Computed values

trigonal Bi$_2$BaO$_6$ [#162] by r2SCAN => V/N 17.5 A^3/atom
CuIn5S8 [P-42m] by r2SCAN => V/N 24.9 A^3/atom
orthorhombic CdMg$_2$Te$_3$ [#44] by r2SCAN+rVV10 => V/N 33.8 A^3/atom
cubic Zn$_3$Au [#223] by r2SCAN => V/N 15.1 A^3/atom [experiment: volume = 15.43 Å³/atom (diffraction)]
Ba2MgAs2 [Ibam] by r2SCAN+rVV10 => V/N 31.7 A^3/atom
monoclinic MnZnSi$_2$O$_6$ [#15] by r2SCAN => V/N 11.5 A^3/atom
rhombohedral Sc$_2$TeI$_2$ [#166] by r2SCAN+D4 => V/N 30.7 A^3/atom
tetragonal Al$_5$Ni$_2$Nb [#139] by r2SCAN+rVV10 => V/N 13.7 A^3/atom
orthorhombic Al$_5$Co$_6$Si [#65] by r2SCAN => V/N 11.2 A^3/atom
rhombohedral RhErSr$_3$O$_6$ [#167] by r2SCAN+rVV10 => V/N 13.9 A^3/atom
Al6C3N2 [R-3m] by r2SCAN => V/N 10.8 A^3/atom [experiment: volume = 11.08 Å³/atom (diffraction)]
rhombohedral AgPt$_4$ [#166] by optB86b-vdW => V/N 15.6 A^3/atom